First-principles data

Formula; Symmetry; System; Theory; Remark; Result; measured
B1 ScS; -; (110) slab, 5.5 Å thick; r2SCAN; -; density of states within about 0.2 eV of the Fermi level 0.616 states/eV per atom; -
orthorhombic NiGe; Pnma; (100) surface, 5.3 Å film; LDA; -; surface energy 2.0 J/m²; -
MgZnO2; Cm; Ni substituting for Zn (site 1 of 4), 25% Ni; HSE06; doubtful; "calculated widest gap near the Fermi level 2.375 eV; calculated gap between filled and empty levels 2.375 eV"; MgZnO2 (alloy, P63mc): band gap 4.5 eV (film)
LiBeIrCu; F-43m; (110) slab, 3.9 Å thick; PBEsol; doubtful; density of states within about 0.2 eV of the Fermi level 0.368 states/eV per atom; -
Ga6Te2SSe3; -; 2D slab; r2SCAN+D3(BJ); doubtful; electron affinity 3.4 eV; -
MnNiGe; P6_3/mmc; with -2% equibiaxial strain parallel to (0001) in the ordered crystal's frame; LDA; -; "density of states within about 0.4 eV of the Fermi level 0.756 states/eV per atom; spin polarisation near the Fermi level -20.14 %; largest spin moment on one atom 2.454 μB"; -
Pt2Al3; P-3m1; Ni dopant on a Pt site, site fraction 1/12; PBE; -; density of states within about 0.4 eV of the Fermi level 0.200 states/eV per atom; -
C; -; substitutional N atom in a sheet, site fraction 1/32; PBEsol; doubtful; work function 3.6 eV; -
tetragonal ZrO2; -; (100) slab, 3.6 Å thick; HSE06@PBE; -; calculated band gap 5.4 eV; bulk ZrO2 (tetragonal, P42/nmc): band gap 5.8 eV
2H-SiC; P6_3mc; (10-10) slab, slab thickness 10.7 Å, H-passivated; HSEsol; -; electron affinity 1.9 eV; -
ordered Cd0.5Hg0.5Te; Pmc2_1; -; r2SCAN; -; "lattice constant a 4.643 Å; lattice constant b 8.023 Å; lattice constant c 7.614 Å; density 6.654 g/cm³; mean distance to the nearest neighbour 2.841 Å; shortest distance between two atoms 2.838 Å"; -
ZrGe3O8; Pmmm; neutral Ge vacancy (site 3 of 3), 36 atoms/cell; r2SCAN; -; "net spin moment of the cell 3.926 μB; largest spin moment on one atom 0.683 μB"; -
Sn3Ge2Pb; Imm2; -; PET-OMAD-S (machine-learned potential); -; volume 32 Å³ per atom; -
InGa2Al2As5; Cm; neutral As vacancy (next to 1 Ga and 3 In), 30-atom cell, from the pure elements; PBEsol+D3(BJ); doubtful: it includes the strain energy of another functional's geometry; defect formation energy 1.8 eV; -
Ga3AlO6; R3; neutral Ga vacancy (site 3 of 3), 40-atom cell; PBE; -; "mean outward shift of the defect site's first shell of neighbours 0.161 Å; largest shift of a host atom 0.227 Å"; -
SnS; Pnma; (010) slab, 6.0 Å thick; PBE; -; calculated band gap 0.7 eV; bulk SnS (orthorhombic, Pnma): band gap 1.08 eV
Ta2O5; Cmmm; (010) slab, 19.5 Å thick; PBE; doubtful: it includes the strain energy of another functional's geometry; surface energy 0.6 J/m²; -
1T''-NbTe2; -; -; optB88-vdW; -; density of states within about 0.4 eV of the Fermi level 0.440 states/eV per atom; -
rock salt VC; Fm-3m; Nb dopant on a vanadium site, site fraction 1/16; r2SCAN; -; "lattice constant a 4.174 Å; mean distance from the doped site to its 6 nearest neighbours 2.141 Å; change in volume per atom 1.892 %"; -
Sc4AlN5; Immm; -; PBEsol; -; energy of formation -1.9 eV per atom; -
α-PbO2-type GeO2; -; (100) slab, 6.6 Å thick; revPBE; -; electron affinity 6.3 eV; -
ordered K0.5Li0.5BiAlTaO6; I4mm; -; HSE06@PBE; -; calculated band gap 3.8 eV; -
Ga2AlN3; P3m1; C substituting for N (site 1 of 6), 1 in 24; PBEsol; -; "calculated widest gap near the Fermi level 1.953 eV; calculated gap between filled and empty levels 0.000 eV"; Ga2AlN3 (alloy, P63mc): band gap 4.09 eV (film, photoluminescence peak)
Sc2In3AlN6; P3m1; -; PET-MAD-S 1.6 (machine-learned potential); -; bulk modulus 206 GPa; -
Sb4S3Te3; -; neutral Te vacancy (6-fold site) in a sheet, 20-atom cell; r2SCAN+D3(BJ); -; ionization potential 5.7 eV; -
PtCo3Si4; Amm2; Au dopant on a Co site (12-fold site), site fraction 1/12; PBEsol; -; "lattice constant a 3.230 Å; lattice constant b 6.193 Å; lattice constant c 9.682 Å; mean distance from the doped site to its 12 nearest neighbours 2.738 Å; change in volume per atom 3.024 %"; -
GaAs; -; (110) slab, 8.0 Å thick; SCAN; -; ionization potential 5.2 eV; ionisation energy 5.4 eV (single crystal, (110) face, cleaved surface, photoelectric yield spectra)
ordered Sn0.375Ge0.625; P-43m; -; LDA; -; volume 26 Å³ per atom; -
SrCuP; P6_3/mmc; neutral P vacancy, 24 atoms/cell; SCAN; -; density of states within about 0.4 eV of the Fermi level 0.225 states/eV per atom; -
NbCo2Al; P4/mmm; (110) slab, 4.0 Å thick; r2SCAN; doubtful: it includes the strain energy of another functional's geometry; surface energy 2.3 J/m²; -
ordered MgAl0.75In0.25; R-3m; -; PET-MAD-S 1.6 (machine-learned potential); -; volume 20 Å³ per atom; -
Hf4ZrSc3Si4Ge4; Cm; -; SevenNet-l3i5 (machine-learned potential); -; volume 18 Å³ per atom; -